Q: What does RPBE give for silver subfluoride (Ag2F) (P-3m1)?
A: The electronic density of states near the Fermi level (within about 0.2 eV) is 0.131 states/eV per atom, the Drude plasma energy ħω_p averaged over directions is 4.404 eV, the unscreened plasma energy in the basal plane is 5.186 eV, the c-axis Drude plasma frequency is 2.092 eV, the (ρλ)_avg over directions is 25.02 10⁻¹⁶ Ω m² and the (ρλ)_ab is 18.10 10⁻¹⁶ Ω m².

Q: What does GGA-PBEsol give for cubic AlSb (under biaxial strain of -1.5% in the (110) plane)?
A: The polycrystalline longitudinal sound velocity is 4.749 km s⁻¹, the vt (polycrystal) is 2.602 km s⁻¹ and the elastic Debye temperature θD is 282.5 K.
In the lab, unstrained AlSb (F-43m) shows a longitudinal speed of sound of 4.91 km/s and a transverse speed of sound of 2.84 km/s. In the lab, unstrained AlSb (sphalerite, F-43m) shows a Debye temperature of 295 K (300 K).

Task: estimate the vdW-DF2 result for α-rhombohedral B.
Answer: hole conductivity effective mass (directional harmonic mean) 0.301 m_e
When B (β-rhombohedral, R-3m) is measured, the hole mass is 1.8 m_e.

Task: estimate the PET-MAD-S 1.6 (machine-learned potential) result for orthorhombic TaTiGe2Si2 (F222).
Answer: bulk modulus 141 GPa

Task: estimate the r²SCAN result for zinc-blende ZnSe.
Answer: mean atomic volume 22.7 Å³ per atom
When it is measured, the volume is 22.55 Å³/atom (diffraction).

Task: estimate the PET-OMAD-S (machine-learned potential) result for tetragonal OsO2 (P42/mnm) (at p = 5 GPa).
Answer: stiffness matrix element C44 88.10 GPa and ν_VRH 0.385

Q: What does GGA-PBE give for BN (F-43m)?
A: The mean atomic volume is 6.0 Å³ per atom.
Measurements on it find a volume of 5.91 Å³/atom (diffraction).

Task: estimate the PET-OMAD-S (machine-learned potential) result for chalcopyrite CdGeAs2.
Answer: VRH shear modulus G 26.18 GPa, Hill-averaged Young's modulus 68.37 GPa, stiffness matrix element C11 84.09 GPa, stiffness matrix element C12 48.32 GPa, stiffness matrix element C13 46.72 GPa and stiffness matrix element C33 77.09 GPa
In the lab, it shows a shear modulus of 29.5 GPa, a Young's modulus of 74 GPa, a C11 of 98 GPa (single crystal), a C12 of 59.6 GPa (tetragonal, single crystal, 298 K), a C13 of 59.6 GPa (single crystal) and a C33 of 83.4 GPa (chalcopyrite, single crystal, 290 K, ultrasonic wave velocity).

Q: What does GGA-PBEsol give for body-centered cubic Nb?
A: The density is 8.805 g cm⁻³, the mean distance to the closest neighbouring atom is 2.834 Å, the unit cell dimension a is 3.272 Å and the Nb–neighbour distance averaged over the 8 closest atoms is 2.834 Å.
Measurements on Nb (Im-3m) find a density of 8.57 g/cm³ (cubic, 298 K) and a = 3.3 Å (bcc, 273 K).

Q: What does RPBE give for rhombohedral GeTe (under biaxial strain of +1% in the (11-20) plane)?
A: The E(ε) − E(0) is 0.921 meV/atom and the half-trace of the in-plane stress tensor (compression negative) is 0.531 GPa.

Q: What does GGA-PBEsol give for tetragonal TiTaNb2 (P4mm) (with the lattice vectors of TiTaW2)?
A: The mean distance to the closest neighbouring atom is 2.753 Å and the average first-shell bond length around the Nb site is 2.871 Å.

Task: estimate the DFT-LDA result for AlB2-type YB2.
Answer: electronic density of states near the Fermi level (within about 0.2 eV) 0.334 states/eV per atom, average vF 5.887 10⁵ m/s, VRH shear modulus G 167.4 GPa, Hill-averaged Young's modulus 384.6 GPa, stiffness matrix element C11 397.4 GPa and stiffness matrix element C12 50.86 GPa

Task: estimate the r²SCAN result for Ir2N (Fm-3m).
Answer: formation enthalpy 1.54 eV per atom

Q: What does CHGNet 0.3.0 (machine-learned potential) give for α-Hf (at p = 4 GPa)?
A: The mean atomic volume is 21.5 Å³ per atom.
In the lab, Hf (P63/mmc) at ambient pressure shows a volume of 22.38 Å³/atom (diffraction).

Q: What does GGA-PBEsol give for tetragonal TaNb (P4/nmm)?
A: The bulk modulus is 196 GPa.

Task: estimate the RPBE result for Al (Fm-3m) (+1% biaxial strain in the (110) plane, other dimensions held).
Answer: electronic density of states near the Fermi level (within about 0.2 eV) 0.417 states/eV per atom, average vF 14.49 10⁵ m/s, Drude plasma energy ħω_p averaged over directions 12.47 eV, (ρλ)_avg over directions 5.054 10⁻¹⁶ Ω m², E(ε) − E(0) 1.637 meV/atom and half-trace of the in-plane stress tensor (compression negative) 1.623 GPa
Experiment gives unstrained Al (Fm-3m) a plasma energy of 14.8 eV and a product of resistivity and mean free path of 7.6 10⁻¹⁶ Ω m² (single crystal, by Fuchs' model, residual resistivity against thickness).

Task: estimate the r²SCAN result for CsO3Cl (R3m) (remark: doubtful).
Answer: hole conductivity effective mass (directional harmonic mean) 3.215 m_e

Task: estimate the PET-OMAD-S (machine-learned potential) result for cristobalite-type GeO2 (P41212).
Answer: mean atomic volume 14.8 Å³ per atom
When GeO2 (P42/mnm) is measured, the volume is 9.26 Å³/atom (diffraction).

Q: What does GGA-PBEsol give for orthorhombic WMoCSi (Pmm2)?
A: The formation enthalpy is -0.02 eV per atom.

Task: estimate the DFT-LDA result for monoclinic Ba2Mg4Bi3As (Cm) (remark: doubtful).
Answer: electron effective mass 0.31 m_e

Q: What does PBEsol+D3(BJ) give for tetragonal AlB2N3 (I-4m2) (under biaxial strain of -1% in the (100) plane)?
A: The electron effective mass is 0.42 m_e.

Task: estimate the PET-OMAD-S (machine-learned potential) result for cubic CoSbS (P213).
Answer: polycrystalline longitudinal sound velocity 5.728 km s⁻¹, vt (polycrystal) 3.422 km s⁻¹ and elastic Debye temperature θD 448.2 K
Measurements on CoSbS (orthorhombic Pbca) find a Debye temperature of 426 K (single crystal, calorimetric, heat capacity). Measurements on CoSbS (phase not stated) find a longitudinal speed of sound of 5878 m/s, or 5.878 km/s (ultrasonic) and a transverse speed of sound of 3542 m/s (ultrasonic).

Task: estimate the PET-OMAD-S (machine-learned potential) result for tetragonal TiTaWAl5 (P4/mmm).
Answer: bulk modulus 131 GPa

Task: estimate the PET-MAD-S 1.6 (machine-learned potential) result for tetragonal Ag2CuIn (I-4m2).
Answer: stiffness matrix element C44 41.19 GPa and ν_VRH 0.408